First-principles data

Task: estimate the r²SCAN result for ordered Rb0.2K0.8F in No. 12.
Answer: low-frequency dielectric constant 6

Task: estimate the HISS result for Mg3Cd3Zn4Sn2 in I4/mmm (remark: doubtful: the cell and its end members may not have kept one structure).
Answer: excess enthalpy over a mechanical mixture of P4/mmm Mg3Zn2Sn and P4/mmm Cd3Zn2Sn -15.79 meV per atom

Q: What does rMS-RPBEl give for hexagonal C40 titanium disilicide?
A: The formation energy from the elements is -0.5 eV atom⁻¹.
As measured, TiSi2 (orthorhombic, Fddd) has a formation enthalpy of -42.9 kcal/mol.

Task: estimate the PBEsol result for CsClBr6 in R-3m.
Answer: vt (polycrystal) 0.965 km/s and θD from elastic constants 97.59 K

Q: What does r²SCAN give for NaCO3 in R-3c?
A: The formation energy from the elements is -1.4 eV atom⁻¹.

Task: estimate the PET-OMAD-S (machine-learned potential) result for CuSb2 in No. 58.
Answer: Hill shear modulus 20.82 GPa, VRH-averaged elastic modulus E 57.36 GPa, Poisson's ratio νH in the Hill approximation 0.377, longitudinal wave velocity of the polycrystalline aggregate 3.730 km/s, vt (polycrystal) 1.656 km/s and θD from elastic constants 197.4 K

Q: What does PBEsol give for Zn5CdSe6 in No. 115?
A: The lowest zone-center optical phonon frequency (negative if imaginary) is 37.84 1/cm, the mean phonon thermal conductivity κph at a temperature of 300 K is 8.223 W/m·K, the lattice thermal conductivity κ⊥ (normal to c) at 300 K is 9.141 W/m·K, the lattice thermal conductivity κL along c at 300 K is 6.387 W/m·K and the isotopically pure lattice thermal conductivity κ_pure at 300 K, averaged over x, y and z is 8.469 W/m·K.
In the lab, Zn5CdSe6 (alloy, F-43m) shows a thermal conductivity of 3.946 W/(m K) (295 K, photopyroelectric diffusivity and effusivity).

Q: What does LDA give for AlTa3 in No. 63?
A: The electronic density of states near the Fermi level (within about 0.2 eV) is 0.532 states/eV per atom.